Simulation summary

We ran PET-OMat-S (machine-learned potential) on TiCrC2 [R-3m] (-2.4% uniaxial strain along [0001]) and found that its volume is 9.2 Å³ per atom. We ran PBE on NaSbP2 [Fd-3m] and found that its density of states within about 0.2 eV of the Fermi level is 0.959 states/eV per atom. We ran PET-MAD-S 1.6 (machine-learned potential) on Cu2AuSn [F-43m] and found that its formation energy is 0.11 eV per atom. We ran PBE on SnSi2CGe2 [Imm2] (+1.2% isotropic strain within the (100) plane) and found that its density of states within about 0.2 eV of the Fermi level is 0.024 states/eV per atom, its energy relative to the unstrained cell is 3.483 meV/atom and its mean in-plane stress, positive in tension is 2.407 GPa. When AlInN2 [P4/mmm] (constrained to the ScInN2 lattice) is calculated with PBE, the bulk modulus is 111 GPa. We ran PET-MAD-S 1.6 (machine-learned potential) on HfZr2Nb2N5 [Cm] (+1.5% axial strain in the [010] direction) and found that its volume is 11.7 Å³ per atom. We ran PBEsol on Ba3In2O6 [I4/mmm] and found that its lattice constant a is 4.198 Å, its density is 6.430 g/cm³, its mean distance to the nearest neighbour is 2.252 Å and its longest distance from Ba to its first shell of neighbours is 2.772 Å. Measurements on it find a = 4.187, c = 21.704 Å (diffraction). We ran PBE+D3(BJ) on InGaSe2 [R3m] (+2% biaxial strain in the (0001) plane) (remark: doubtful: the gap is so narrow that the bands may be crossed or inverted) and found that its theoretical band gap is 0.09 eV. When an ultrathin sheet of GeTe is calculated with PBEsol, the lattice constant a is 4.168 Å, the lattice constant b is 4.215 Å, the mean distance to the nearest neighbour is 2.696 Å, the height between the outermost atoms is 3.037 Å, the shortest distance from Te to its first shell of neighbours is 2.696 Å and the longest distance from Te to its first shell of neighbours is 3.102 Å. When ThCr2Si2-type BaPd2As2 [I4/mmm] is calculated with PBE, the volume is 21.8 Å³ per atom. When SiGe [P-3m1] (-4.5% uniaxial strain along [0001], other dimensions held) is calculated with PET-OMat-S (machine-learned potential) (remark: without LO-TO splitting), the highest zone-center phonon frequency is 501 cm⁻¹. Experiment gives Si0.5Ge0.5 (diamond-type random alloy, Fd-3m) a highest zone-centre phonon of 490 cm⁻¹ (film, 300 K, Raman scattering). We ran rSCAN on Be3MgO4 [Pm] and found that its theoretical band gap is 6.36 eV. When Li2PbGa [P4/mmm] is calculated with PBE+D3, the formation energy is -0.29 eV per atom. We ran rev-vdW-DF2 on Li2AgAl [F-43m] (remark: without LO-TO splitting) and found that its highest zone-center phonon frequency is 390 cm⁻¹. We ran r2SCAN on V2Se5 [I4/mmm] (at 2 GPa) and found that its volume is 32.7 Å³ per atom. We ran PBEsol on CoCu3 [R-3m] (-4.5% isotropic strain within the (11-20) plane) and found that its net magnetic moment is 0.34 μB per atom.